Calculated properties

rhombohedral CdInAlO₄ (R3m) by HSE06@PBE => theoretical largest energy gap near the Fermi level 2.390 eV, theoretical energy separation between the highest filled and lowest empty states 2.390 eV
orthorhombic ordered Si₀.₅Ge₀.₅ (Pmna), neutral silicon on the germanium site (SiGe), biaxially strained by -3% in the (001) plane, cell of 32 atoms by PBE0 (remark: doubtful) => theoretical largest energy gap near the Fermi level 1.333 eV, theoretical energy separation between the highest filled and lowest empty states 1.333 eV [expt.: Si0.5Ge0.5 (alloy, amorphous): optical gap 1.45 eV (film, hydrogenated a-Si,Ge:H, about 50 at.% Ge, glow discharge, Tauc plot)]
Ga5AlP5As (Pm), Zn substituting for Ga (site 1 of 5), 1 in 10 by DFT (LDA) => theoretical largest energy gap near the Fermi level 1.096 eV, theoretical energy separation between the highest filled and lowest empty states 0.000 eV
rhombohedral YInAlGaO₆ (R3), tin-for-indium substitution (SnIn), 1/4 substitution by HSEsol => theoretical largest energy gap near the Fermi level 2.707 eV, theoretical energy separation between the highest filled and lowest empty states 0.654 eV, largest single-site spin moment (m_max) 0.174 Bohr magnetons
SrCaTi2O6 (Cmcm), Fe substituting for Ti, 25% Fe by hybrid DFT (HSE06) (remark: doubtful: the run may have ended in a false, metastable or unconverged electronic or spin state) => theoretical largest energy gap near the Fermi level 1.840 eV, theoretical energy separation between the highest filled and lowest empty states 1.840 eV, cell spin magnetic moment 2 Bohr magnetons, largest single-site spin moment (m_max) 1.928 Bohr magnetons
wurtzite AlN (P63mc), C substituting for N, 12.5% C by DFT (r2SCAN) => theoretical largest energy gap near the Fermi level 3.115 eV, theoretical energy separation between the highest filled and lowest empty states 0.070 eV [expt.: undoped AlN (hexagonal, P63mc): band gap 6.28 eV (0 K)]
triclinic Ge₃Si₃SeN₇ (P1), intermediate pair by hybrid DFT (HSE06) => theoretical largest energy gap near the Fermi level 1.057 eV, theoretical energy separation between the highest filled and lowest empty states 0.675 eV
rhombohedral AlBAs₂ (R3m) by HSE06@PBE => theoretical largest energy gap near the Fermi level 1.063 eV, theoretical energy separation between the highest filled and lowest empty states 1.063 eV
rhombohedral InAl₅N₆ (R3), neutral vacant aluminum site (VAl) (site 1 of 3), 24-atom supercell by DFT (r2SCAN) => theoretical largest energy gap near the Fermi level 1.765 eV, theoretical energy separation between the highest filled and lowest empty states 0.104 eV
rhombohedral ordered Ge₁.₅Si₁.₅N₄ (R3), neutral vacant nitrogen site (VN) (next to 2 Ge and 1 Si), 28-atom supercell by r2SCANh => theoretical largest energy gap near the Fermi level 1.527 eV, theoretical energy separation between the highest filled and lowest empty states 0.000 eV
trigonal ordered MoS₀.₅Se₁.₅ (P3m1), neutral vacant selenium site (VSe) (site 2 of 3), 24-atom supercell by DFT (LDA) => theoretical largest energy gap near the Fermi level 0.257 eV, theoretical energy separation between the highest filled and lowest empty states 0.257 eV
trigonal SnSi₅C₆ (P3m1) by hybrid DFT (HSE06) => theoretical largest energy gap near the Fermi level 1.539 eV, theoretical energy separation between the highest filled and lowest empty states 1.539 eV
rhombohedral Li₆SbBi (R3̄m), germanium-for-bismuth substitution (GeBi), -0.5% biaxial strain in the (0001) plane (cubic {111}), 1 in 4 substituted by DFT (PBEsol) (remark: doubtful) => theoretical largest energy gap near the Fermi level 0.288 eV
MoSTe, neutral vacant tellurium site (VTe) in a sheet, 36-atom supercell by hybrid DFT (HSE06) => theoretical largest energy gap near the Fermi level 1.201 eV, theoretical energy separation between the highest filled and lowest empty states 1.201 eV
GaAlO3 (R32), neutral Al-on-Ga antisite, 40-atom cell by hybrid DFT (HSE06) => theoretical largest energy gap near the Fermi level 6.026 eV, theoretical energy separation between the highest filled and lowest empty states 6.026 eV [expt.: GaAlO3 (alloy, R-3c): band gap 6.45 eV (film, XPS energy-loss onset)]
triclinic In₄GaAlP₆ (P1), neutral interstitial hydrogen atom (Hᵢ), 36-atom supercell by DFT (PBEsol) => theoretical largest energy gap near the Fermi level 0.924 eV, theoretical energy separation between the highest filled and lowest empty states 0.000 eV